diamond-cubic Ge [Fd-3m]
functional: GFN1-xTB (tight binding)
cell volume per atom: 24.4 Å³ per atom
measured: volume 22.63 Å³/atom (298 K, diffraction)

InGaAlP$_{3}$(010) surface [Cm], 4.0 Å film
functional: MS2
ionization potential (IP): 5.93 eV

cinnabar (HgS) [P3221], (10-10) surface, 8.3 Å film
functional: DFT-LDA
ionization potential (IP): 6.03 eV
measured: HgS (phase not stated): ionisation energy 5.9 eV (photoelectric threshold)

HfTaSe$_{4}$ [P2/m], nanosheet, 2 layers
functional: rev-vdW-DF2
calculated energy band gap: 0.00 eV

Sc4AlInN6 [Cmmm], (010) surface, 20.2 Å film
functional: GGA-PBEsol
ionization potential (IP): 3.89 eV

InAlZnO$_{4}$(11$\bar{2}$0) surface [R3m], 8.2 Å film
functional: PBE+D3
calculated direct band gap: 1.658 eV

ordered Sn$_{0.5}$Si$_{0.5}$C [P3m1], phosphorus on the silicon site (site 1 of 3), 1 in 9
functional: rSCAN
remark: doubtful: the moment doesn't fit the electron count, so bands are partly filled on this k-mesh
net spin magnetization integrated over the cell: 0.606 μB
maximum local spin moment: 0.041 μB

AlGaN2 [P3m1], (11-20) surface, 4.7 Å film
functional: GGA-PBEsol
electron affinity: 3.91 eV